[PBE+D3(BJ)] rock salt SrO (Fm3̄m, No. 225), neutral hydrogen interstitial, 32-atom simulation cell: net spin moment of the cell = 0.929 μB, largest spin moment on one atom = 0.142 μB
[PBE+D3(BJ)] BiSb₃S₃Te₃ (Cm, No. 8), isolated sheet, number of layers: 2 (remark: doubtful): ionization energy = 5.82 eV
[LAK] ZrO₂ (P4₂/nmc, No. 137): calculated band gap = 4.76 eV; vs observed: band gap = 5.8 eV (tetragonal)
[HSE] In₂Sb₂TeSe₅, isolated sheet: calculated band gap = 0.79 eV
[GGA-PBE] body-centered cubic Au(111) surface, 4.8 Å thin film: mean distance to the nearest neighbour = 2.763 Å, distance between the film's outermost nuclei = 2.845 Å, shortest distance between two atoms = 2.693 Å
[GGA-PBEsol] β-Sn₃N₄: lattice constant a = 8.831 Å, lattice constant c = 3.434 Å, density = 5.902 g/cm³, mean distance to the nearest neighbour = 2.030 Å, shortest distance between two atoms = 2.025 Å; vs observed: Sn3N4 (γ, spinel, Fd-3m): density = 7.42 g/cm³
[GGA-PBEsol] GaAl4As5 (Cm): hole mass (harmonic mean over directions) = 0.204 m_e
[PET-OMat-S (machine-learned potential)] Ge3Si3N8 (C2), neutral Ge vacancy (site 2 of 2), 28-atom cell, from the pure elements: formation energy = 7.78 eV
[GGA-PBEsol] TiNbC₂ (R3̄m, No. 166), nitrogen incorporated on the carbon sublattice, 1 out of 14: density of states within about 0.4 eV of the Fermi level = 0.322 states/eV per atom
[HSE06@PBE] ordered GeS₀.₅Se₀.₅ (Pmn2₁, No. 31): calculated widest gap near the Fermi level = 1.281 eV, calculated gap between filled and empty levels = 1.281 eV; vs observed: GeS0.5Se0.5 (alloy, Pnma): band gap = 1.38 eV (polarised absorption and photoreflectance)
[PET-OMat-S (machine-learned potential)] SnSi5C4Ge2 (P3m1), B substituting for C (site 4 of 4), 1 in 12: substitution energy = -0.35 eV
[rev-vdW-DF2] CdGeO₃(112̄0) surface (R3̄c, No. 167), 7.9 Å thin film: electron affinity = 5.75 eV
[r²SCAN] NiAuSn2 (P-3m1), (11-20) surface, 4.2 Å film: work function = 4.40 eV
[rVV10] YCl₃ (C2/m, No. 12), isolated sheet, number of layers: 2: electron affinity = 3.59 eV
[PET-MAD-S 1.6 (machine-learned potential)] InAl₂P₃(100) surface (Imm2, No. 44), 7.9 Å thin film: surface energy = 0.88 J/m²
[r²SCAN] BaN₂ (C2/c, No. 15), carbon incorporated on the nitrogen sublattice, 1 out of 16: lattice constant a = 7.207 Å, lattice constant b = 4.434 Å, lattice constant c = 7.285 Å, mean distance from the doped site to its nearest neighbour = 1.191 Å, change in volume per atom = 1.504 %
[GGA-PBEsol] ordered Sc₀.₇₅Al₀.₂₅N(112̄0) surface (R3̄m, No. 166), 6.2 Å thin film: electron affinity = 2.67 eV
[PBE+D3] Bi₂Sb₂Se₃Te₃(010) surface (Cm, No. 8), 6.3 Å thin film (remark: doubtful: it includes the strain energy of another functional's geometry): surface energy = 0.43 J/m²
[GGA-PBEsol] PdNiSi2, (010) film, about 12 Å thick (on the ordered crystal's own axes), with Ir for the outermost Pd: mean distance to the nearest neighbour = 2.303 Å, height between the outermost atoms = 10.49 Å, distance from a replaced site to the nearest atom of the rest of the film = 2.302 Å
[GGA-PBEsol] MgAl (R3̄m, No. 166): volume = 19.1 Å³ per atom
[GGA-PBEsol] InGa₂AsSb₂ (Cm, No. 8), neutral indium-on-gallium antisite defect (site 3 of 4), 36-atom simulation cell: mean outward shift of the defect site's first shell of neighbours = 0.129 Å, largest shift of a host atom = 0.135 Å
[GGA-PBE] HfTiN2 (P-6m2), (11-20) surface, 6.1 Å film: work function = 3.58 eV
[GGA-PBE] Li₂TaNbO₆ (Fm3̄m, No. 225) (remark: doubtful): hole mass (harmonic mean over directions) = 1.625 m_e
[GGA-PBE] akimotoite (MgSiO₃) (R3̄, No. 148), (0001) surface, 9.1 Å thin film: surface energy = 0.99 J/m²